Computed values

* Na3Hg2RhO6 (C2/m, no. 12): HSE06 calculated direct gap Eg^dir 0.94 eV
* CsK2InBr4 (P2/m, no. 10): HSE06 calculated direct gap Eg^dir 4.05 eV, calculated Eg (with SOC) 3.90 eV
* KCaUCl6 (P-31c, no. 163): HSE06 calculated direct gap Eg^dir 3.33 eV
* La3VO5(OH)3 (P2_1/m, no. 11): HSE06 calculated direct gap Eg^dir 3.50 eV
* Gd2W2O9 (Pbcn, no. 60): r2SCAN calculated direct gap Eg^dir 2.88 eV, calculated Eg (with SOC) 2.70 eV
* 6H-SrMnO3: HSE06 calculated direct gap Eg^dir 3.01 eV; vs lab value: SrMnO3 (4H hexagonal perovskite, P63/mmc): band gap 2.5 eV (film, UV-Vis transmission)
* AgMg2PuO6 (R3, no. 146): HSE06 calculated direct gap Eg^dir 2.01 eV
* TlInS2 (R-3m): HSE06 calculated direct gap Eg^dir 1.87 eV, calculated Eg (with SOC) 1.21 eV, calculated direct band gap with SOC 1.80 eV; vs lab value: TlInS2 (layered, C2/c): band gap 2.28 eV (fundamental absorption edge); TlInS2 (monoclinic layered, C2/c): smallest direct gap 2.28 eV (300 K, optical measurements)